| compound | space group | system | theory | volume [Å³/atom] | experiment |
|---|---|---|---|---|---|
| Ge$_{3}$N$_{2}$O$_{3}$ | Cmc2$_{1}$ | - | MACE-MPA-0 (machine-learned potential) | 11.3 | - |
| B$_{2}$NP | P3m1 | - | DFT (PBE) | 8.9 | - |
| wurtzite InN | P63mc | - | LAK | 16.2 | volume = 15.39 Å³/atom (diffraction) |
| TaVO4 | Cmmm | - | DFT (PBEsol) | 10.9 | - |
| RbLaS2 | R-3m | +1% biaxial strain in the (0001) plane | PET-OMat-S (machine-learned potential) | 31.5 | unstrained RbLaS2 (R-3m): volume = 30.54 Å³/atom (293 K, diffraction) |
| Si$_{3}$As$_{4}$ | P6$_{3}$/m | - | PET-OMAD-S (machine-learned potential) | 24.5 | - |
| TaCrO$_{4}$ | Cmmm | - | PET-OMat-S (machine-learned potential) | 11.3 | - |
| NiFe$_{7}$B$_{4}$ | Amm2 | at 2.5 gigapascals | MACE-MPA-0 (machine-learned potential) | 8.9 | - |
| Mo6Cu7 | R-3m | +3% biaxial strain in the (0001) plane | EAM (force field) | 14.5 | - |
| SnPb$_{6}$S$_{7}$ | R$\bar{3}$ | - | DFT (PBEsol) | 25.4 | - |
| CdCl2 | P42/nmc | - | SevenNet-0+D3(BJ) (machine-learned potential) | 25.0 | CdCl2 (R-3m): volume = 24.94 Å³/atom (diffraction) |
| SnCs$_{2}$I$_{6}$ double perovskite | - | +1% uniaxial deformation along [001] | PBE+D3(BJ) | 44.6 | unstrained SnCs2I6 (Fm-3m): volume = 43.67 Å³/atom (293 K, diffraction) |